Computed values

Formula	Symmetry	Case	Theory	Remark	Result	measured
CGeSi4(010)	Imm2	7.2 Å thick	DFT-PBEsol	-	work function Φ 4.86 eV	-
Sr2ZrTiO6	I4/m	(100) surface, 8.5 Å film	DFT-PBE	-	electron affinity χ 3.10 eV	-
CdMgO4Zn2	Pm	neutral Cd vacancy defect, 32-atom supercell, elemental reference states	PET-OMat-S+D3(BJ) (machine-learned potential)	-	formation energy E_f 4.67 eV	-
AlGaSe3	Cm	-	DFT-PBEsol	-	minimum interatomic distance 2.397 Å	-
ordered GaTe0.5Se0.5	P3m1	-	PBE+D3(BJ)	-	B_0 29 GPa	-
In	I4/mmm	(001) surface, 15.7 Å film	vdW-DF-cx	doubtful: it includes the strain energy of another functional's geometry	surface energy 0.61 J/m^2	In (I4/mmm): mean surface energy 0.674 J/m² (high temperature, near melting point)
C15b Laves phase CaMgNi4	-	neutral Ni antisite on the Mg site, 24-atom simulation cell	DFT-PBE	-	density of states within about 0.4 eV of the Fermi energy 1.094 states/eV per atom	-
InNi4Sb	P-6m2	-	DFT (LDA)	-	a 4.191 Å; lattice parameter c 5.135 Å; ρ_calc 10.02 g/cm3; mean nearest-neighbour (NN) spacing 2.467 Å; minimum interatomic distance 2.419 Å	-
YFeNi3Pt	P-6m2	-	DFT-PBEsol	-	mean atomic volume 14.3 Å³/atom	-
Nb5Te4	I4/m	-	DFT-PBEsol	-	a 10.29 Å; lattice parameter c 3.640 Å	a = 10.231, c = 3.719 Å (diffraction)
Na3Cl2Br	P-6m2	-	HSE06@PBE	-	calculated maximum gap around the Fermi energy 4.987 eV; calculated gap between the highest occupied and lowest unoccupied levels 4.987 eV	-
Al2Cu	P-3m1	Sn dopant on an Al site, 1 in every 18 substituted	DFT-PBEsol	-	ΔE_sub 0.69 eV	-